CdS4Sc2 [Fd-3m]; r²SCAN; a-axis length: 10.774 angstrom; vs measured: a = 10.733 Å (spinel)
KIO4 [I41/a]; PBE; high-frequency dielectric constant ε∞: 2.65
Pd3P2S8 [P-3m1]; r2SCAN-L; volume per atom: 24.3 Å³/atom; vs measured: volume 22.54 Å³/atom (diffraction)
beta-yttrium fluoride; r2SCAN+D4; a-axis length: 6.373 angstrom; cell length b: 6.851 angstrom; c: 4.361 angstrom; vs measured: a = 6.353, b = 6.85, c = 4.393 Å (diffraction, on the paper's own axes)
osbornite (titanium nitride); revTPSS; a-axis length: 4.231 angstrom; vs measured: a = 4.225 Å (NaCl type (B1))
kagome-staircase nickel orthovanadate; vdW-DF-cx; Ni spin moment: 1.44 Bohr magnetons; vs measured: ordered moment 2.28 μB (single crystal, for Ni, 0.1 K, single-crystal neutron diffraction)
geikielite (magnesium titanate); vdW-DF2; volume per atom: 10.9 Å³/atom; vs measured: volume 10.25 Å³/atom (diffraction)
BRe3 [Cmcm]; r2SCAN+rVV10; energy required to separate the solid into free neutral atoms: 7.80 eV/atom
B3Ba6S12Sb [P2_1/c]; HSE06+D3; formation enthalpy: -1.65 eV/atom
CeK2O8P2 [I4_1/amd]; HSEsol; volume per atom: 15.6 Å³/atom; vs measured: volume 15.86 Å³/atom (diffraction)
M-type hexaferrite PbFe12O19; MS2; a-axis length: 5.629 angstrom; c: 21.415 angstrom; vs measured: a = 5.9, c = 23.09 Å (magnetoplumbite, 298 K)
CdCsTe3Tm [Cmcm]; HSEsol (remark: 4f levels left out); calculated bandgap: 2.12 eV; vs measured: band gap 2.01 eV (orthorhombic)
B2 CuZn; SCAN; C33: 145 GPa; C44: 101 GPa; C66: 101 GPa; vs measured: C44 82.4 GPa (298 K, adiabatic)
B5CdK3O10 [P2_1/c]; BLYP (remark: it relaxed far from the starting structure); formation enthalpy: -2.36 eV/atom
BaGa2Ge2O8 [P2_1/c]; RPBE; a-axis length: 8.979 angstrom; cell length b: 10.188 angstrom; c: 9.650 angstrom; lattice parameter β: 90.36 deg
B1 scandium nitride; PBE+D3; formation enthalpy: -2.07 eV/atom; vs measured: formation enthalpy -284.5 kJ/mol (single crystal, 298 K)
Ir3Ge7-type molybdenum antimonide; optB86b-vdW; a-axis length: 9.616 angstrom; vs measured: a = 9.551 Å (cubic Ir3Ge7-type, powder X-ray diffraction)
strontium thiogallate [Fddd]; PBE0; high-frequency dielectric constant ε∞: 4.64
Au3Y [Pmmn]; r2SCAN+rVV10; volume per atom: 19.5 Å³/atom
Ag2RbS4Sb [P3_221], r2SCAN+rVV10 optimized structure; HSE06; calculated bandgap: 1.74 eV
dysprosium gallium garnet (Dy3Ga5O12); PBE0; static dielectric constant ε0: 12.6; vs measured: static permittivity 12.36 (two-terminal capacitance at 1 MHz)
8H hexagonal perovskite Ba4LiO12Ta3; r²SCAN (remark: of the electrons alone, at long wavelengths); optical index n: 2.08; optical anisotropy Δn: 0.0632
KSbSe2 [P-1]; optB86b-vdW; volume per atom: 30.3 Å³/atom; vs measured: volume 30.48 Å³/atom (diffraction)
AlB2-type VB2 [P6/mmm]; LAK; isotropic shear modulus: 260 GPa; polycrystalline elastic modulus E: 603 GPa; aggregate Poisson's ratio: 0.161; C11: 722 GPa; C12: 115 GPa; C13: 124 GPa; vs measured: Young's modulus 510 GPa
CuRbS3Zr [Cmcm]; PBE+D3; formation enthalpy: -1.33 eV/atom
orthorhombic bismuth tantalate; revPBE; high-frequency dielectric constant ε∞: 5.61
B4Mn3 [Immm]; r2SCANh; Mn spin moment: 2.85 Bohr magnetons; vs measured: ordered moment 0.44 μB (orthorhombic, for Mn, 4.2 K, Mn II site)
manganese phosphorus trisulfide [C2/m]; PBEsol; volume per atom: 20.2 Å³/atom
gamma-copper(I) bromide [F-43m]; rVV10; C33: 53.5 GPa; C44: 14.7 GPa; C66: 14.7 GPa; vs measured: C44 14.7 GPa
BaS2Sn [P2_1/c]; r2SCAN+D3; formation enthalpy: -1.53 eV/atom
Ga2Y [P6/mmm]; PBE0; a-axis length: 4.192 angstrom; c: 4.122 angstrom; vs measured: a = 4.197, c = 4.094 Å (polycrystal, powder X-ray diffraction)
europium(II) tungstate [I4_1/a]; r2SCAN0; formation enthalpy: -2.80 eV/atom